Task: estimate the MACE-MPA-0 (machine-learned potential) result for NiCo2Fe in P4/mmm.
Answer: formation enthalpy -0.01 eV per atom

Q: What does DFT-PBE give for ZnCuNi2 in Fm-3m?
A: The formation enthalpy is -0.11 eV per atom.

Task: estimate the DFT-PBE result for GaInPAs in R3m.
Answer: formation enthalpy -0.29 eV per atom

Q: What does DFT-PBEsol give for Zr2TiHfO8 in P-1?
A: The formation enthalpy is -3.42 eV per atom.

Task: estimate the DFT (LDA) result for Ca3S2Se in P-6m2 (remark: doubtful: it includes the strain energy of another functional's geometry).
Answer: formation enthalpy -2.17 eV per atom

Task: estimate the DFT-PBE result for GaSc2N3 in Immm (remark: doubtful: it includes the strain energy of another functional's geometry).
Answer: formation enthalpy -1.22 eV per atom

Task: estimate the AM05 result for Cd5S4Se in R3m (remark: doubtful: it includes the strain energy of another functional's geometry).
Answer: formation enthalpy -0.60 eV per atom

Task: estimate the DFT-PBE result for BaAg2O2 in I41/amd (remark: doubtful: it includes the strain energy of another functional's geometry).
Answer: formation enthalpy -1.11 eV per atom

Task: estimate the PET-OMat-S (machine-learned potential) result for Co6Ir in R-3.
Answer: formation enthalpy 0.03 eV per atom

Q: What does SCAN give for Ba3SiO5 in I4/mcm (remark: doubtful: it includes the strain energy of another functional's geometry)?
A: The formation enthalpy is -3.23 eV per atom.

Task: estimate the r2SCAN+rVV10 result for Ge7Si5 in C2 (remark: doubtful: it includes the strain energy of another functional's geometry).
Answer: formation enthalpy 0.01 eV per atom

Q: What does r2SCAN+rVV10 give for an atomically thin sheet of ordered W0.5Mo0.5Te2 in Pmn2_1 (1 monolayer) (remark: doubtful: it includes the strain energy of another functional's geometry)?
A: The formation enthalpy is -0.12 eV per atom.

As measured, Ge3N4 (phase not stated) has a formation enthalpy of -65.3 kJ/mol, or -0.0967 eV/atom (298 K).
Q: What does DFT (LDA) give for β-Ge3N4 in P6_3/m (remark: doubtful: it includes the strain energy of another functional's geometry)?
A: The formation enthalpy is -0.37 eV per atom.

Task: estimate the DFT-PBEsol result for Al5Ni4Co in Cmmm.
Answer: formation enthalpy -0.66 eV per atom

Task: estimate the DFT-PBE result for ordered Mg0.5Zn0.5O in P3m1 (remark: doubtful: it includes the strain energy of another functional's geometry).
Answer: formation enthalpy -2.08 eV per atom

Task: estimate the PBE+D3(BJ) result for Bi2Sb2Se3STe2 in Pm.
Answer: formation enthalpy -0.26 eV per atom

In the lab, AlCuNi2 (alloy, Pm-3m) shows a formation enthalpy of -155.6 kJ/mol (high-temperature direct reaction calorimetry).
Task: estimate the PET-OMat-S (machine-learned potential) result for AlCuNi2 in Pmm2.
Answer: formation enthalpy -0.27 eV per atom

Q: What does DFT-PBE give for ordered AlP0.2As0.8 in R3m?
A: The formation enthalpy is -0.51 eV per atom.

Q: What does DFT-PBEsol give for Ag3Ca3As2P in P-6?
A: The formation enthalpy is -0.81 eV per atom.

Q: What does DFT (LDA) give for SnTiBa2O6 in P4/mmm (remark: doubtful: it includes the strain energy of another functional's geometry)?
A: The formation enthalpy is -3.05 eV per atom.

Task: estimate the SevenNet-0 (machine-learned potential) result for an atomically thin sheet of SnCuO2 in P4mm (1 monolayer) (remark: doubtful: it includes the strain energy of another functional's geometry).
Answer: formation enthalpy -0.89 eV per atom

Task: estimate the PBE+D3(BJ) result for SnCs2I6 double perovskite (remark: doubtful: it includes the strain energy of another functional's geometry).
Answer: formation enthalpy -1.26 eV per atom

Task: estimate the DFT-PBEsol result for Ga2In2PSb3 in R3m.
Answer: formation enthalpy -0.05 eV per atom

Q: What does SevenNet-l3i5 (machine-learned potential) give for an atomically thin sheet of W3NbTe3SSe4?
A: The formation enthalpy is -0.48 eV per atom.

Task: estimate the SevenNet-0 (machine-learned potential) result for Sc2ZnN2F2 in F-43m.
Answer: formation enthalpy -1.95 eV per atom

Task: estimate the DFT-PBEsol result for orthorhombic ZnSiN2 in Pna21.
Answer: formation enthalpy -0.93 eV per atom

Q: What does DFT (LDA) give for an atomically thin sheet of ordered MoSe1.75S0.25 in R3m (1 monolayer) (remark: doubtful: it includes the strain energy of another functional's geometry)?
A: The formation enthalpy is -0.69 eV per atom.

Q: What does DFT-PBEsol give for RbNa2BO3 in Pmmn (remark: doubtful: it includes the strain energy of another functional's geometry)?
A: The formation enthalpy is -1.99 eV per atom.

When SiS2 (Ibam) is measured, the formation enthalpy is -250 kJ/mol (298 K, thermochemical tables).
Q: What does DFT-PBEsol give for HP3-SiS2?
A: The formation enthalpy is -0.66 eV per atom.

Q: What does DFT-PBE give for ordered Ni2Ge0.25Si0.75 in Pm?
A: The formation enthalpy is -0.49 eV per atom.

Q: What does BLYP give for NiMoSi in F-43m (remark: doubtful: it includes the strain energy of another functional's geometry)?
A: The formation enthalpy is 0.13 eV per atom.

Q: What does SevenNet-0 (machine-learned potential) give for CrNb4N5 in I4/mmm (remark: not the ground state)?
A: The formation enthalpy is -0.89 eV per atom.